- CsCl-type TlI: PBEsol formation energy -0.57 eV per atom [experiment: TlI (Cmcm): formation enthalpy = -30.18 kcal/mol (from solid iodine)]
- rock-salt EuS: PBEsol elastic constant C33 164 GPa, elastic constant C44 30.1 GPa, elastic constant C66 30.1 GPa [experiment: C44 = 27.3 GPa (cubic, 77 K)]
- bixbyite La<sub>2</sub>O<sub>3</sub>: BLYP calculated least direct gap 3.69 eV [experiment: La2O3 (C-form, Ia-3): optical gap = 5.6 eV (film, onset of strong absorption, UV absorption edge)]
- calcite-type CdCO<sub>3</sub>: SCAN, Reuss's bound, as under hydrostatic pressure bulk modulus 100 GPa [experiment: bulk modulus = 97 GPa (calcite structure, powder, 300 K, high-pressure energy-dispersive XRD)]
- monoclinic GeP: revPBE (remark: it relaxed far from the starting structure) formation energy -0.04 eV per atom [experiment: formation enthalpy = -21 kJ/mol (298.15 K)]
- zinc-blende BeTe: B3LYP lattice constant a 5.707 Å [experiment: a = 5.59 Å (zincblende)]
- Ca4Al6WO16 [I-43m]: PBEsol bulk modulus 85 GPa [experiment: Ca4Al6WO16 (sodalite type): bulk modulus = 59 GPa]
- Cs<sub>3</sub>Bi<sub>2</sub>Br<sub>9</sub> [P-3m1]: vdW-DF2 lattice constant a 8.167 Å, lattice constant c 10.138 Å [experiment: a = 7.969, c = 9.858 Å (trigonal (I), 300 K, powder XRD)]
- cubic InP [F-43m]: rev-vdW-DF2 longitudinal speed of sound 4.69 km/s, transverse speed of sound 2.56 km/s, Debye temperature 284 K [experiment: longitudinal speed of sound = 5.13 km/s, transverse speed of sound = 3.1 km/s, Debye temperature = 321 K]
- CsInTe<sub>2</sub> [C2/c]: r2SCAN formation energy -0.94 eV per atom
- rhombohedral CsGeCl3 [R3m]: AM05 volume 33.2 Å³ per atom
- AlB2-type HfB<sub>2</sub> [P6/mmm]: revTPSS lattice constant a 3.130 Å, lattice constant c 3.452 Å [experiment: a = 3.142, c = 3.476 Å]